Computed values

[DFT (LDA)] hexagonal Zr4O2SbS (P-6m2), +2.25% shear strain between [0001] and [1-100]: calculated band gap = 0.00 eV
[hybrid DFT (HSE06)] orthorhombic ordered Cd0.2Hg0.8S0.2Te0.8 (Imm2), on the lattice of MgHg4STe4: calculated band gap = 0.16 eV
[PBEsol+DMFT] tetragonal Pt2Pd8MgInGe2 (I4/mmm), +3.6% biaxial strain in the (001) plane, other dimensions held: calculated band gap = 0.00 eV
[hybrid DFT (HSE06)] hexagonal Cu2VGaO4 (P-6m2), on the lattice of Cu2AlGaO4 (remark: doubtful: the run may have ended in a false, metastable or unconverged electronic or spin state): calculated band gap = 0.00 eV
[hybrid DFT (HSE06)] tetragonal Zn5In2S8 (I-4m2), -1.6% uniaxial strain along [110]: calculated band gap = 2.69 eV; vs measured: unstrained Zn5In2S8 (P3m1): band gap 2.88 eV (powder, diffuse reflectance)
[HISS] monoclinic ordered Ge4CdSe0.5S2.5Te2 (Cm): calculated band gap = 1.19 eV
[PBEsol+DMFT] TaWMo2Co12 (P-6m2), -1% biaxial strain in the (0001) plane: calculated band gap = 0.00 eV
[DFT (r2SCAN)] RhSbS (Pmn21), -0.75% uniaxial strain along [100] (remark: doubtful: the gap is so narrow that the bands may be crossed or inverted): calculated band gap = 0.05 eV